First-principles data

rev-vdW-DF2 predicts that ordered CdSe$_{0.2}$Te$_{0.8}$ [I4/mmm] has a formation energy per atom of -0.39 eV per atom.

SevenNet-l3i5 (machine-learned potential) predicts that W3GaC [Pm-3m] has a formation energy per atom of 0.25 eV per atom.

PBEsol predicts that InLiS [C2/m] has a formation energy per atom of -0.55 eV per atom.

rev-vdW-DF2 gives TaWS$_4$ [P2/m] a formation energy per atom of -1.02 eV per atom.

r2SCAN predicts that ordered Rb$_{0.5}$K$_{0.5}$LuS$_2$ [C2/m] (remark: doubtful: it includes the strain energy of another functional's geometry) has a formation energy per atom of -2.14 eV per atom.

PET-OMat-S (machine-learned potential) gives Sc$_5$Si$_3$ [P6$_3$/mcm] a formation energy per atom of -0.77 eV per atom. As measured, it has a formation enthalpy of -719.1 kJ/mol (solute-solvent drop calorimetry at 1473 K).

PBEsol predicts that Hg$_3$Se$_2$Te [Imm2] has a formation energy per atom of -0.18 eV per atom.

MACE-MPA-0 (machine-learned potential) gives KLaHfTiO$_6$ [F-43m] a formation energy per atom of -3.25 eV per atom.

r2SCAN predicts that AuGaAl$_2$Sb$_4$ [Cm] has a formation energy per atom of -0.10 eV per atom.

PBEsol gives Hf$_2$Zr$_5$N$_7$ [C2/m] a formation energy per atom of -1.98 eV per atom.

r2SCAN gives Ba$_2$SrHf$_3$O$_9$ [P4/mmm] (remark: doubtful: it includes the strain energy of another functional's geometry) a formation energy per atom of -3.64 eV per atom.

revPBE gives ordered Si$_{0.5}$Sn$_{0.5}$ [Imm2] a formation energy per atom of 0.17 eV per atom.

LAK predicts that Zr$_3$Se$_4$Te$_2$ [P-3m1] (remark: doubtful: it includes the strain energy of another functional's geometry) has a formation energy per atom of -1.23 eV per atom.

MACE-MPA-0+D3(BJ) (machine-learned potential) gives zirconium silicate (ZrSiO$_4$) [F-43m] a formation energy per atom of -3.01 eV per atom. Experimentally, ZrSiO4 (phase not stated) has a formation enthalpy of -484 kcal/mol (298 K).

PBEsol predicts that PbCdSe$_2$O$_6$ [Pm] has a formation energy per atom of -1.02 eV per atom.

LDA predicts that B$_3$P$_2$N [Cmc2$_1$] (remark: doubtful: it includes the strain energy of another functional's geometry) has a formation energy per atom of -0.55 eV per atom.